Calculated properties

## SrCaPd₂Ge₂ (P2₁)
r²SCAN results
density: 5.74 g/cm³
energy above competing phases: 44 meV/atom
cohesive energy: 4.07 eV/atom
states at Fermi level: 0.22 per eV per atom

## ScBeSiH (P3m1)
r2SCAN+rVV10 results
volume: 11.4 Å³/atom

## FeNbO₄ (C2/m)
r2SCAN+U+rVV10 results
density: 4.63 g/cm³
energy above competing phases: 22 meV/atom

## Ta2CrB2 (P4/mbm)
r²SCAN results
bulk modulus: 296 GPa

## rock-salt EuTe (Fm-3m)
r2SCAN+U, with Eu²⁺ and U = 5 eV results
position of the lowest empty 4f level by r2SCAN+U: 9.2 eV
position of the highest filled 4f level by r2SCAN+U: -1.1 eV

## Y₂RuZn₃ (R3̄m), compare: mixture
LDA against the same mixture results
energy in LDA above the mixture of its competing phases: -3 meV per atom

## YPdIn (P-62m)
r²SCAN results
formation energy: -0.90 eV/atom

## TlAg₂PSe₄ (I4̄2m)
r2SCAN+rVV10 results
volume: 25.1 Å³/atom

## Cs₂ThBr₆ (Fm3̄m)
r2SCAN+rVV10 results
density: 4.72 g/cm³
energy above competing phases: -72 meV/atom
cohesive energy: 3.93 eV/atom

## β-SbO₂
r²SCAN results
volume: 12.9 Å³/atom
measured: volume 12.66 Å³/atom (diffraction)

## B2 HoMg
PBE results
shear modulus: 20 GPa
Young's modulus: 51 GPa

## La₂CoAlO₆ (R3̄)
r2SCAN+U results
net magnetic moment: 0.00 μB/atom